Simulation summary

crystal; space group; case; observed; theory; remark; top optical phonon [cm⁻¹]
NbP; P-6m2; on the lattice of MoP; unstrained NbP (I41md): highest zone-centre phonon 391 cm⁻¹ (single crystal, Raman at room temperature); SevenNet-0 (machine-learned potential); without LO-TO splitting; 375
tetragonal WO3; P4/nmm; +1.5% uniaxial strain along [001]; -; PW91; without LO-TO splitting; 1028
rutile SnO2; -; +0.75% shear strain between [100] and [001]; unstrained SnO2 (rutile, P42/mnm): highest zone-centre phonon 779.5 cm⁻¹ (powder, 80 K, Raman spectroscopy); DFT-PBE; without LO-TO splitting; 708
Hg2Cd3S2Se3; R3m; -; -; PET-OMat-S (machine-learned potential); without LO-TO splitting; 258
MoSSe; P63mc; +0.8% uniaxial strain along [1-100]; MoSSe (P3m1): highest zone-centre phonon 442 cm⁻¹ (film, 1 layer, 10 K, Raman); PET-OMat-S+D3(BJ) (machine-learned potential); without LO-TO splitting; 438
1T-HfSe2; P-3m1; +1.6% uniaxial strain along [11-20]; -; PET-MAD-S 1.6+D3(BJ) (machine-learned potential); without LO-TO splitting; 224
GaB3N3P; Pmm2; -; -; MACE-MPA-0+D3(BJ) (machine-learned potential); without LO-TO splitting; 1100
rocksalt SnSe; -; -0.75% biaxial strain in the (001) plane; -; rev-vdW-DF2; without LO-TO splitting; 38
TaNbV2O10; Pm; +1.2% biaxial strain in the (100) plane; -; DFT-r2SCAN; without LO-TO splitting; 970
cubic perovskite BaZrO3; -; +2.4% biaxial strain in the (110) plane, other dimensions held; unstrained BaZrO3 (cubic perovskite, Pm-3m): highest zone-centre phonon 516 cm⁻¹ (single crystal, infrared reflectivity with Kramers-Kronig analysis); PET-MAD-S 1.6+D3(BJ) (machine-learned potential); without LO-TO splitting; 453
ZrOSe; F-43m; -; -; DFT-PBEsol; without LO-TO splitting; 263
chalcopyrite CuGaSe2; -; +1% uniaxial strain along [001]; unstrained CuGaSe2 (I-42d): highest zone-centre phonon 257 cm⁻¹ (polarised infrared reflectivity); DFT-PBEsol; without LO-TO splitting; 244